* RbAlO2 (space group Pna2_1), -3% equibiaxial strain in (001): DFT (PBE) (remark: doubtful) direction-averaged hole mass m_h (harmonic mean) 1.691 m_0
* ZrSSe (space group P3m1): r2SCAN meta-GGA calculated E_g 0.72 eV [lab value: ZrSSe (alloy, P-3m1): band gap = 1.32 eV (optical absorption)]